crystal, space group, system, expt., functional, remark, result
Li2TaVO6, R3, +2% uniaxial strain along [0001], -, optB88-vdW, doubtful, CBM effective mass 2.81 m_0
TiTaSnSe6, P3m1, at p = 4 GPa, -, PBE+D3(BJ), -, cell volume per atom 21 Å3/atom
WMoSe6, P4mm, -, -, PBEsol, -, lowest q = 0 optical phonon frequency ν_opt (minus sign if imaginary) -74.96 1/cm
Ho2MnO4, Cmce, -, -, PBE+U, -, cell volume per atom 14 Å3/atom
MgSiN2, R3m, "+3% (0001) biaxial strain, out-of-plane dimension fixed", "unstrained MgSiN2 (wurtzite-derived orthorhombic, Pna21): highest zone-centre phonon 1026 cm⁻¹ (powder, Raman)", PBE, without LO-TO splitting, maximum zone-center phonon frequency (no LO-TO splitting) 994 1/cm
TiTa2NbC4, P2/m, under biaxial strain of -0.75% in the (001) plane, -, PET-MAD-S 1.6 (machine-learned potential), -, strain-induced change in total energy 1.677 meV atom⁻¹; direction-averaged in-plane stress σ_ip (positive for tension) -3.320 GPa
La5YO9, P3m1, +6.75% [0001]/[1-100] shear strain, -, r2SCAN, doubtful, CBM effective mass 1.41 m_0
Ti2WAl5, Pmm2, -, -, PET-OMAD-S (machine-learned potential), -, cell volume per atom 15 Å3/atom
HfW2TiO8, Pmmm, -, -, PBEsol, -, density of electronic states g(E) within roughly 0.4 eV on either side of the Fermi level 0.585 states/eV per atom
TaNbRu2, P4mm, under biaxial strain of +4.5% in the (110) plane, -, PET-OMat-S (machine-learned potential), -, cell volume per atom 17 Å3/atom
Ag6BiSbSe6, R3, +4.5% shear strain between [11-20] and [1-100], -, HSE06@PBE, -, calculated band-gap energy 1.4 eV
PdCu7In4, P-3m1, -, -, PET-OMat-S (machine-learned potential), without LO-TO splitting, maximum zone-center phonon frequency (no LO-TO splitting) 183 1/cm